First-principles data

Q: What does DFT (LDA) give for CuGaOTe (R3m) (at 2 GPa) (remark: doubtful)?
A: The Fermi velocity averaged over the Fermi surface is 5.795 10⁵ m/s.

Task: estimate the GW (G0W0@PBE) result for OsRuAs4 (P2/m).
Answer: calculated minimum direct band gap 1.200 eV

Task: estimate the DFT-PBEsol result for 2H-MoTe2 (P63/mmc) (at 0.5 GPa).
Answer: calculated band gap 0.65 eV
When MoTe2 (2H, P63/mmc) at ambient pressure is measured, the band gap is 1.0 eV.

Task: estimate the WC result for the tungsten phosphide WP (Fm-3m) (under 10 GPa) (remark: doubtful: it includes the strain energy of another functional's geometry).
Answer: relative enthalpy ΔH (vs. WC-type) 855.0 meV/atom

Task: estimate the DFT-PBE result for Co2FeAl intermetallic (Fm-3m) (ε_[001] = +0.5%, uniaxial).
Answer: calculated band gap 0.00 eV

Task: estimate the DFT-PBEsol result for rocksalt RbI.
Answer: volume per atom 48.6 Å^3/atom
Experimentally, RbI (Fm-3m) has a volume of 49.47 Å³/atom (diffraction).

Task: estimate the AM05 result for NaCl-type TlI.
Answer: mh* (harmonic average over directions) 0.314 m_0

Q: What does PET-OMAD-S (machine-learned potential) give for the calcium titanium tin oxide Ca2TiSnO6 (Pmm2) (under 16 GPa)?
A: The volume per atom is 11.3 Å^3/atom.

Task: estimate the BLYP result for cubic NbN (remark: doubtful).
Answer: Fermi velocity averaged over the Fermi surface 7.505 10⁵ m/s

Task: estimate the DFT-PBEsol result for KLiTa2O6 (R3).
Answer: heat of formation -2.72 eV per atom

Q: What does PBE+U give for the europium scandium oxide Eu2Sc2O5 (Ima2)?
A: The magnetic moment per atom is 1.56 μB/atom.

Task: estimate the DFT-PBE result for Al3PN2 (Cmc21) (ε_[001] = -4.5%, uniaxial).
Answer: electron effective mass m* 0.37 m_0

Task: estimate the DFT-PBEsol result for Sc2GeSiO7 (Cm).
Answer: volume per atom 11.9 Å^3/atom

Q: What does PET-MAD-S 1.6 (machine-learned potential) give for the hafnium ruthenium nitride HfRu2N3 (P-3m1)?
A: The elastic tensor component C44 is 187.6 GPa, the Poisson's ratio (Voigt–Reuss–Hill average) is 0.299, the longitudinal wave speed cL in a polycrystal is 6.358 km/s, the speed of sound (shear waves, polycrystal) is 3.407 km/s and the Debye temperature from elastic constants is 523.1 K.

Q: What does PET-OMat-S (machine-learned potential) give for the indium molybdenum oxide In2MoO6 (P-31m)?
A: The lowest optical-branch frequency at the BZ center (negative for an imaginary mode) is 38.31 cm^-1.

Q: What does HSE06@PBE give for ordered Ga0.2Al0.8As (Imm2) (ε_[001] = +0.5%, uniaxial)?
A: The calculated minimum direct band gap is 2.120 eV.

Q: What does revPBE give for the hafnium tin oxide Hf3SnO8 (P-43m) (remark: doubtful)?
A: The mh* (harmonic average over directions) is 1.633 m_0.

Task: estimate the SevenNet-l3i5 (machine-learned potential) result for the cadmium zinc tin oxide CdZnSn2O6 (R3).
Answer: lowest optical-branch frequency at the BZ center (negative for an imaginary mode) 97.15 cm^-1

Task: estimate the MACE-MPA-0 (machine-learned potential) result for GeZrO3 (Pnma).
Answer: bulk modulus B0 132 GPa

Task: estimate the PET-OMat-S (machine-learned potential) result for cubic antiperovskite Ba3NAs (ε_[111] = +1%, uniaxial).
Answer: lowest optical-branch frequency at the BZ center (negative for an imaginary mode) -139.5 cm^-1

Q: What does DFT-PBEsol give for GeSi2C2Sn (Imm2)?
A: The average DOS within approximately ±0.2 eV of the Fermi level is 0.249 states/eV per atom.

Q: What does MACE-MPA-0 (machine-learned potential) give for InAlGa2As3Sb (Pmm2) (-4.5% (010) biaxial strain)?
A: The E_strained − E_unstrained is 34.08 meV/atom and the mean in-plane stress (negative in compression) is -4.541 GPa.

Q: What does DFT-r2SCAN give for Ni3Pd intermetallic (Fm-3m)?
A: The average DOS within approximately ±0.2 eV of the Fermi level is 1.026 states/eV per atom, the Fermi velocity averaged over the Fermi surface is 3.606 10⁵ m/s, the spin polarization near the Fermi level is -72.71 % and the largest single-site spin moment (m_max) is 0.813 μB.

Q: What does LAK give for epsilon-Fe2N-type W2C?
A: The average DOS within approximately ±0.2 eV of the Fermi level is 0.550 states/eV per atom.